Simulation summary

* monoclinic zinc(II) sulfide [Cm], Si on the Zn site (site 2 of 5), 1 in 15: HSE calculated widest gap near the Fermi level 1.860 eV, calculated gap between filled and empty levels 1.860 eV; vs experimental value: undoped ZnS (phase not stated): band gap 3.6 eV (bulk)
* CdZn6Se7 [R3m], neutral O interstitial, 42-atom cell: DFT-LDA calculated widest gap near the Fermi level 0.642 eV, calculated gap between filled and empty levels 0.642 eV
* monoclinic AlGa5P4As2 [Pm], Pb on the Ga site (site 3 of 5), 10% Pb: optB86b-vdW calculated widest gap near the Fermi level 0.363 eV, calculated gap between filled and empty levels 0.000 eV
* monoclinic AlInY2N4 [Pm], neutral missing Al atom, 32-atom cell: HSE calculated widest gap near the Fermi level 1.183 eV, calculated gap between filled and empty levels 1.183 eV, net spin moment of the cell 3 μB, largest spin moment on one atom 0.688 μB
* InAl6P4As3 [R3m]: GW (G0W0@r²SCAN) calculated widest gap near the Fermi level 1.774 eV, calculated gap between filled and empty levels 1.774 eV
* triclinic Ag3RbBr6 [P1], Cl on the Br site (site 2 of 6), 16.7% Cl: r²SCAN calculated widest gap near the Fermi level 2.315 eV, calculated gap between filled and empty levels 0.023 eV
* monoclinic Sb2AsS2 [C2/m], Pd on the S site (3-fold site), 1 in 12: HSE calculated widest gap near the Fermi level 0.575 eV, calculated gap between filled and empty levels 0.575 eV
* monoclinic W4STe7 [Cm]: HSE calculated widest gap near the Fermi level 1.036 eV, calculated gap between filled and empty levels 1.036 eV
* thortveitite-type indium pyrosilicate, Ti on the Si site, 1 in 6: GGA-PBEsol calculated widest gap near the Fermi level 2.868 eV, calculated gap between filled and empty levels 2.868 eV
* rutile-like cobalt(II) dicyanamide, Fe on the Co site, 1 in 4: HSE12s calculated widest gap near the Fermi level 4.524 eV, calculated gap between filled and empty levels 4.524 eV, net spin moment of the cell 3 μB, largest spin moment on one atom 0.908 μB
* monoclinic Ga5InP4As2 [Pm], neutral missing Ga atom (site 1 of 5), 24-atom cell: HSE calculated widest gap near the Fermi level 1.371 eV, calculated gap between filled and empty levels 0.000 eV
* rhombohedral ReIn6O12 [R-3]: HISS (remark: doubtful) calculated widest gap near the Fermi level 2.085 eV
* H2MnSeO5 [C2/c]: DD-RSH-CAM (remark: not the ground state) calculated widest gap near the Fermi level 6.282 eV, calculated gap between filled and empty levels 6.282 eV, largest spin moment on one atom 4.509 μB
* cubic CuBaAs [P213], La on the Ba site, 1 in 16: r²SCAN calculated widest gap near the Fermi level 0.836 eV, calculated gap between filled and empty levels 0.000 eV
* monoclinic Cd4Mg2S5Se [Cm]: HSE calculated widest gap near the Fermi level 2.689 eV, calculated gap between filled and empty levels 2.689 eV
* monoclinic Zn5Mg3S5Se3 [Pm], As on the Se site (site 3 of 3), 1 in 6: HSE (remark: doubtful: a missing or small moment may come from starting with too little spin, or none) calculated widest gap near the Fermi level 2.144 eV, net spin moment of the cell 0.000 μB, largest spin moment on one atom 0.000 μB
* Cs2SiH6 [Fm-3m], neutral Cs vacancy, 36-atom cell: HISS calculated widest gap near the Fermi level 3.676 eV, calculated gap between filled and empty levels 0.000 eV, net spin moment of the cell 1 μB, largest spin moment on one atom 0.035 μB
* tetragonal ZnBeS2 [P-4m2], Te on the S site, 1 in 16: r²SCAN+D3(BJ)-ATM calculated widest gap near the Fermi level 2.964 eV, calculated gap between filled and empty levels 2.964 eV
* monoclinic Mo3S3SeTe2 [Cm]: GW (G0W0@r²SCAN) calculated widest gap near the Fermi level 0.947 eV, calculated gap between filled and empty levels 0.947 eV
* β-CaB2H8 [P42/m]: GGA-PBEsol calculated widest gap near the Fermi level 4.903 eV, calculated gap between filled and empty levels 4.903 eV
* cubic Cd3MgTe4 [P-43m], Ga on the Cd site, 1 in 12: DD-r²SCANH calculated widest gap near the Fermi level 1.304 eV, largest spin moment on one atom 0.171 μB
* rhombohedral TlScCs2I6 [R-3], Br on the I site, 1 in 18: r²SCAN calculated widest gap near the Fermi level 2.695 eV, calculated gap between filled and empty levels 2.695 eV
* orthorhombic SrGeOSe2 [P212121]: r²SCAN+D3(BJ) calculated widest gap near the Fermi level 2.953 eV, calculated gap between filled and empty levels 2.953 eV; vs experimental value: band gap 3.16 eV (UV-vis diffuse reflectance)
* rhombohedral Cd4MgS2Te3 [R3m], Zn on the Cd site (site 3 of 4), 25% Zn: v2-sregTM calculated widest gap near the Fermi level 0.256 eV, calculated gap between filled and empty levels 0.256 eV